Computed values

r2SCAN predicts that NbMnCo [Cmcm] has a site magnetic moment (max.) of 2.79 μB, a μ0M of 0.98 T, a Fermi-level spin polarization magnitude of 27 % and an E(lowest non-FM order) − E(FM) of 17 meV per magnetic atom.
r²SCAN+U gives MgMnO3 [R-3] a site magnetic moment (max.) of 2.64 μB, a μ0M of 0.72 T and an E(lowest non-FM order) − E(FM) of 2 meV per magnetic atom. When it is measured, the ordered moment is 2.527 μB (for Mn, 3 K, powder neutron diffraction).
r2SCAN gives Mn2MoGe [I4/mmm] a site magnetic moment (max.) of 3.45 μB, a μ0M of 0.00 T, a Fermi-level spin polarization magnitude of 0.00 % and an E(lowest non-FM order) − E(FM) of -106 meV per magnetic atom.
r2SCAN gives GaIrRh2Mn4 [I-4m2] a site magnetic moment (max.) of 3.76 μB, a μ0M of 0.00 T, a Fermi-level spin polarization magnitude of 0.00 % and an E(lowest non-FM order) − E(FM) of -228 meV per magnetic atom.
r2SCAN predicts that Ir3U2Si [P6_3/mmc] (remark: the magnetic order is undecided) has a site magnetic moment (max.) of 1.48 μB, a μ0M of 0.00 T, a Fermi-level spin polarization magnitude of 0.00 % and an E(lowest non-FM order) − E(FM) of -3.4 meV per magnetic atom.
r²SCAN+U predicts that In3NiO6 [R-3] (remark: the magnetic order is undecided) has a site magnetic moment (max.) of 1.70 μB, a μ0M of 0.10 T and an E(lowest non-FM order) − E(FM) of 1 meV per magnetic atom.
r2SCAN predicts that PdFeTe2 [Pc] has a site magnetic moment (max.) of 3.16 μB, a μ0M of 0.00 T, a Fermi-level spin polarization magnitude of 0.00 % and an E(lowest non-FM order) − E(FM) of -102 meV per magnetic atom.
r2SCAN predicts that RhV6Hf [P4/mmm] (remark: the magnetic order is undecided) has a site magnetic moment (max.) of 1.36 μB, a μ0M of 0.18 T, a Fermi-level spin polarization magnitude of 2 % and an E(lowest non-FM order) − E(FM) of -11 meV per magnetic atom.
r2SCAN predicts that PtCo2 [P-3m1] has a site magnetic moment (max.) of 2.04 μB, a μ0M of 1.25 T, a Fermi-level spin polarization magnitude of 59 % and an E(lowest non-FM order) − E(FM) of 46 meV per magnetic atom.
r²SCAN+rVV10 gives CrIn2Te6 [P-1] a site magnetic moment (max.) of 3.13 μB and an E(lowest non-FM order) − E(FM) of -2 meV per magnetic atom.
r2SCAN gives NiCo2Ti11C11 [P4/mmm] (remark: the magnetic order is undecided) a site magnetic moment (max.) of 1.79 μB, a μ0M of 0.19 T, a Fermi-level spin polarization magnitude of 53 % and an E(lowest non-FM order) − E(FM) of 0.0 meV per magnetic atom.
r2SCAN predicts that Zn3RuO5 [Pmma] has a site magnetic moment (max.) of 1.13 μB, a μ0M of 0.00 T and an E(lowest non-FM order) − E(FM) of -74 meV per magnetic atom.